DFT results

Calculations on MgCdSTe [P3m1] with SevenNet-0 (machine-learned potential) yield a mean atomic volume of 29.8 Å3/atom. With rev-vdW-DF2, we obtain for monoclinic Zr2SSe3 [Cm] a mean atomic volume of 24.5 Å3/atom. Calculations on trigonal niobium vanadium carbide NbVC [P3m1] with r2SCAN yield a mean atomic volume of 12.5 Å3/atom. With PET-OMat-S (machine-learned potential), we obtain for monoclinic intermetallic Ni2Cu3Al5 [Cm] a mean atomic volume of 13.5 Å3/atom. Calculations on tetragonal sodium silver platinum hydride NaAgPtH4 [I-4m2] with MACE-MPA-0 (machine-learned potential) yield a mean atomic volume of 12.0 Å3/atom. Calculations on orthorhombic Ge2Si [Imma] with PBEsol yield a mean atomic volume of 21.9 Å3/atom. Calculations on CoNi3Ge2Si2 [Pm] with PBEsol yield a mean atomic volume of 12.6 Å3/atom. With PBEsol+D3(BJ), we obtain for monoclinic AlIn4As3Sb2 [Cm] a mean atomic volume of 29.0 Å3/atom. With PBE, we obtain for orthorhombic NiPtGeSi [Pmn21] a mean atomic volume of 14.8 Å3/atom. Calculations on Pb2HfTiO6 [P4mm] with MACE-MPA-0+D3(BJ) (machine-learned potential) yield a mean atomic volume of 13.6 Å3/atom. With MACE-MPA-0+D3(BJ) (machine-learned potential), we obtain for monoclinic BaNCSCl [P21/m] a mean atomic volume of 23.6 Å3/atom. As measured, it has a volume of 23.32 Å³/atom (diffraction). Calculations on SrCaF4 [P4/mmm] with PBE yield a mean atomic volume of 15.3 Å3/atom. Calculations on rhombohedral LiInAsCl [R3m] with MACE-MPA-0 (machine-learned potential) yield a mean atomic volume of 26.7 Å3/atom. Calculations on orthorhombic tungsten carbide WC [Cmcm] with PBEsol yield a mean atomic volume of 11.0 Å3/atom. Measurements on WC (P-6m2) find a volume of 10.38 Å³/atom (300 K, diffraction). With PBE, we obtain for monoclinic lutetium scandium tantalum oxide LuScTa2O8 [Cm] a mean atomic volume of 14.6 Å3/atom. Calculations on orthorhombic In2B2AsP3 [Fmm2] with MACE-MPA-0 (machine-learned potential) (remark: doubtful: it relaxed to a cell whose proportions differ from the given one's by over 8%) yield a mean atomic volume of 18.7 Å3/atom. With PBEsol, we obtain for tetragonal titanium nitride TiN [I4/mmm] a mean atomic volume of 9.3 Å3/atom. In the lab, TiN (Fm-3m) shows a volume of 9.49 Å³/atom (diffraction). Calculations on tetragonal Mg4Cd2P2ICl5 [I4/mmm] with PET-OMat-S (machine-learned potential) yield a mean atomic volume of 23.0 Å3/atom. With r2SCAN, we obtain for trigonal GaAlNP [P3m1] a mean atomic volume of 15.3 Å3/atom. Calculations on trigonal Zn2SSe [P3m1] with MACE-MPA-0 (machine-learned potential) yield a mean atomic volume of 22.0 Å3/atom. Calculations on rhombohedral Sb2SeTe2 [R3m] with MACE-MPA-0+D3(BJ) (machine-learned potential) yield a mean atomic volume of 29.5 Å3/atom. Measurements on Sb2SeTe2 (R-3m) find a volume of 30.32 Å³/atom (302 K, diffraction). With MACE-MPA-0+D3(BJ) (machine-learned potential), we obtain for tetragonal strontium zirconium tin oxide Sr2ZrSnO6 [I4/m] a mean atomic volume of 13.8 Å3/atom. With revPBE, we obtain for rhombohedral RbAgC2N2 [R-3] a mean atomic volume of 29.6 Å3/atom. With r2SCAN, we obtain for rhombohedral TiHfCN [R3m] a mean atomic volume of 11.0 Å3/atom.